Calculated properties

HSE06 hybrid DFT predicts that RbZn4P3 (R-3m, no. 166) has a calculated widest gap in the density of states around EF of 1.166 eV and a calculated E_LUMO − E_HOMO of 1.166 eV.
SOGGA predicts that the La_Ti defect in B2 TiRu (1 of 16 replaced) (remark: doubtful: it includes the strain energy of another functional's geometry) has an energy of substitution of 3.6 eV.
r²SCAN+SOC predicts that a (100)-oriented surface of YPt2Cu (I4/mmm, no. 139) (slab thickness = 8.2 Å) has a work function Φ of 3.6 eV.
rev-vdW-DF2 predicts that Zr substituting for V in 1T-VSe2 (P-3m1) (1 in 9) (remark: not the ground state; doubtful) has a density of states N(E) averaged over approximately EF ± 0.4 eV of 0.653 states/eV per atom.
r²SCAN+rVV10 gives a (010)-oriented surface of ordered Cd0.6Zn0.4Te (Cm, no. 8) (slab thickness = 8.9 Å) (remark: doubtful: it includes the strain energy of another functional's geometry) a surface energy of 0.4 J m-2.
HSE06 hybrid DFT predicts that a (100)-oriented surface of HfGeTe (P4/nmm, no. 129) (slab thickness = 5.8 Å) has a density of states N(E) averaged over approximately EF ± 0.2 eV of 0.493 states/eV per atom.
BEEF-vdW gives a (110)-oriented surface of Cu2CdSiS2Se2 (Fmm2, no. 42) (slab thickness = 13.9 Å) an electron affinity of 5.1 eV.
BLYP gives the (010) surface of CaYCuTe3 (P21/m) (4.2 Å film) an E_vac − E_VBM of 4.7 eV.
MS-PBEl gives a (010)-oriented surface of PtSn2 (P21/c, no. 14) (slab thickness = 13.1 Å) a density of states N(E) averaged over approximately EF ± 0.2 eV of 0.416 states/eV per atom.
DFT (PBEsol) gives a (100)-oriented surface of ordered Ta0.125Nb0.875 (I4/mmm, no. 139) (slab thickness = 6.9 Å) a work function Φ of 4.7 eV.
DFT (PBEsol) gives the neutral V_La defect in LaIrIn4 (Pmma, no. 51) (24-atom supercell) (remark: doubtful: the average over energy may be far from the value at the Fermi level itself, and can even change the other way) a density of states N(E) averaged over approximately EF ± 0.4 eV of 0.316 states/eV per atom.
HSE06 hybrid DFT predicts that Ag5Cu4 (P-3m1, no. 164) has a calculated band gap Eg of 0.0 eV.
When ZnSe (F-43m) is measured, the surface energy is 0.6 J/m² ((110) face, fracture energy, fracture experiments). optB88-vdW predicts that a (11-20)-oriented surface of zinc monoselenide (R3m, no. 160) (slab thickness = 6.0 Å) (remark: doubtful: it includes the strain energy of another functional's geometry) has a surface energy of 0.6 J m-2.
r2SCAN meta-GGA predicts that Ca2ZnNAs (P21/m, no. 11) has a directional harmonic mean hole mass ⟨1/mh*⟩⁻¹ of 0.246 mₑ.
MACE-MPA-0 (machine-learned potential) predicts that a (11-20)-oriented surface of Ba2Pt6GeAs (R-3m, no. 166) (slab thickness = 10.0 Å) has a surface energy of 0.9 J m-2.
HSE06 hybrid DFT gives Cu3Sn (P63/mmc, no. 194) a density of states N(E) averaged over approximately EF ± 0.4 eV of 0.211 states/eV per atom.
r2SCAN meta-GGA gives YAgS2 (C2/m, no. 12) a directional harmonic mean hole mass ⟨1/mh*⟩⁻¹ of 0.479 mₑ.
r2SCAN meta-GGA predicts that the (110) surface of RuPt2Ni2Al5 (P4mm) (6.4 Å film) has a surface energy of 1.6 J m-2.
As measured, Se (P21/c) has a volume of 28.47 Å³/atom (173 K, diffraction). DFT (PBEsol) predicts that elemental selenium (Pm-3m, no. 221) has a cell volume per atom of 22 Å^3/atom.
r²SCAN+rVV10 gives the neutral V_Te defect (next to 3 Co and 2 Nb) in NbCo2Te3 (P21/m, no. 11) (24-atom supercell) a mean outward NN displacement Δr around the defect of -0.038 Å and a largest displacement of a host atom of 0.091 Å.
HSE06 hybrid DFT predicts that a (010)-oriented surface of CuMnBiSe3 (P21/m, no. 11) (slab thickness = 7.8 Å) (remark: not the ground state) has an E_vac − E_VBM of 5.7 eV.
r²SCAN+rVV10 predicts that a 2D sheet of PbSnSSe (Pm, no. 6) (2 ML) has a cleavage energy Ecl of 0.7 J m-2.
DFT-LDA predicts that ZrFe4Ge2 (P42/mnm, no. 136) has a density of states N(E) averaged over approximately EF ± 0.4 eV of 0.957 states/eV per atom, a spin polarization around the Fermi energy of 1.93 % and a largest local spin magnetic moment μ_spin of 1.216 Bohr magnetons.
N12 predicts that the neutral Pt_Ge defect in Pt5PdGe2Si (Cm, no. 8) (vs. pure elements, 27 atoms/cell) (remark: doubtful: it includes the strain energy of another functional's geometry) has a formation energy E_f of 2.3 eV.